Calculated properties

tantalum vanadium oxide (TaVO$_{5}$) [#10] by DFT (PBEsol) → atomic volume 12 Å3/atom; vs measured: TaVO5 (Pnma): volume = 16.19 Å³/atom (diffraction)
PdTeSe [P3m1], -1% biaxial strain in the (11-20) plane by PBE+D3(BJ) → atomic volume 21 Å3/atom
nickel boride (Ni$_{3}$B) [#167] by PW91 → atomic volume 10 Å3/atom; vs measured: Ni3B (Pnma): volume = 9.48 Å³/atom (293 K, diffraction)
tetragonal SmB₅P [P4mm], +1.2% uniaxial strain along [001] by DFT (PBE) → atomic volume 12 Å3/atom
beta-TaNO [P21/c] by PET-MAD-S 1.6 (machine-learned potential) → atomic volume 11 Å3/atom; vs measured: volume = 10.76 Å³/atom (diffraction)
barium rhodium silver arsenide (BaRhAgAs$_{2}$) [#119], -3% isotropic strain within the (001) plane by DFT (PBE) → atomic volume 23 Å3/atom
Cd$_{4}$Se$_{3}$Te [#156], [0001] axis strained uniaxially by +1.5% by bond-order (force field) → atomic volume 29 Å3/atom
zirconium iodide (ZrI$_{4}$) [#13], [100] axis strained uniaxially by -1.2% by PBE+D3(BJ) → atomic volume 40 Å3/atom
Cd2SSe [P3m1] by r2SCAN meta-GGA → atomic volume 27 Å3/atom
Al$_{3}$PAs$_{2}$ [#119] by r2SCAN meta-GGA → atomic volume 22 Å3/atom
MoRu$_{2}$Al intermetallic [#225] by DFT (PBE) → atomic volume 14 Å3/atom
AlPO$_{4}$ [#62] by PET-OMat-S (machine-learned potential) → atomic volume 10 Å3/atom; vs measured: AlPO4 (P3121): volume = 12.89 Å³/atom (diffraction)
Pb$_{2}$STe [#6] by DFT (PBE) → atomic volume 33 Å3/atom
GaAl2Sb3 [Imm2], +2% uniaxial strain along [010] by MACE-MPA-0 (machine-learned potential) → atomic volume 30 Å3/atom
strontium platinum antimonide (SrPtSb) [#187], +1.5% isotropic strain within the (0001) plane by r2SCAN meta-GGA → atomic volume 27 Å3/atom
potassium copper oxide (KCuO) [#123] by DFT (PBE) → atomic volume 20 Å3/atom; vs measured: KCuO (I-4m2): volume = 19.82 Å³/atom (diffraction)
molybdenum nickel silicide (Mo$_{9}$NiSi$_{6}$) [#121] by DFT (PBE) → atomic volume 14 Å3/atom
tungsten molybdenum oxide (W$_{3}$MoO$_{12}$) [#107], pressurized to 6 GPa by PET-OMat-S (machine-learned potential) → atomic volume 14 Å3/atom
Si$_{3}$C$_{2}$Ge [#156] by rev-vdW-DF2 → atomic volume 14 Å3/atom
PdNiIn$_{3}$ intermetallic [#156], [11$\bar{2}$0] axis strained uniaxially by +1.5% by DFT (PBE) → atomic volume 20 Å3/atom
neodymium vanadium chromium oxide (Nd$_{2}$VCrO$_{6}$) [#123] by SevenNet-l3i5 (machine-learned potential) → atomic volume 12 Å3/atom
orthorhombic ZrTaGe₂ [Pmm2], at 2.5 GPa by DFT-LDA → atomic volume 17 Å3/atom
B$_{2}$AsSb [#160] by DFT-LDA → atomic volume 16 Å3/atom
yttrium lead niobium oxide (YPb$_{2}$NbO$_{6}$) [#123] by r2SCAN meta-GGA → atomic volume 15 Å3/atom